Simulation summary

ScTiAs in P4/nmm; r²SCAN+rVV10; atomic volume 18 Å^3/atom
n = 2 Ruddlesden–Popper Ti2Sr3O7; r2SCAN meta-GGA; maximum directional lattice thermal conductivity at 300 K from the Boltzmann transport equation with r2SCAN 5.83 W/(m·K)
PtK2Se2 in #71; AMSET without the carriers' screening of phonons (r²SCAN's bands fitted to HSE06's, with spin-orbit coupling); AMSET hole drift mobility at T = 600 K 2 cm2/V·s; (S²σ)_max for hole doping (AMSET, T = 600 K) 10.7 μW/(cm K²); p-type Seebeck coefficient S (10¹⁹ cm⁻³, 600 K, AMSET) 609 uV/K; maximum p-type thermoelectric figure of merit at 600 K (assumed κL) 0.53; hole drift mobility along the second-best axis at T = 600 K from AMSET 1 cm2/V·s; 1/τ_POP (holes, pure crystal, 600 K) 568.8 per ps
Sr2Si5N8 in Pmn21; HSE06 hybrid DFT; computed band gap 4.5 eV [expt.: band gap = 4.68 eV (orthorhombic, powder, diffuse reflection spectroscopy)]
Sc4AsTe3 in #65; Eliashberg theory (on r²SCAN's linear response, with PBEsol's spin-orbit correction); γ (r2SCAN, with SOC correction if any) 13.83 mJ/(mol K²); Tc (anisotropic Eliashberg, r2SCAN, any SOC correction included) 0.0 K; λ 0.31; r2SCAN superconducting transition temperature from isotropic Eliashberg theory including any spin-orbit correction 0.0 K; λ⟨ω²⟩ (r2SCAN, with any SOC correction) 107 meV²; logarithmic average phonon frequency ω_log in r2SCAN, including any spin-orbit correction 15.5 meV
Li4UO5 in I4/m; r2SCAN meta-GGA; shear modulus 55 GPa; elastic modulus 137 GPa
CaSO4 (calcium sulfate) in #180; r2SCAN meta-GGA; incompressibility 66 GPa [expt.: CaSO4 (anhydrite, Cmcm): bulk modulus = 56.1 GPa]
KNd(CO3)2 in Pmn21; PBE0 (remark: 4f levels left out); computed minimum vertical gap between the valence and conduction bands 7.26 eV; computed Eg^SOC 7.05 eV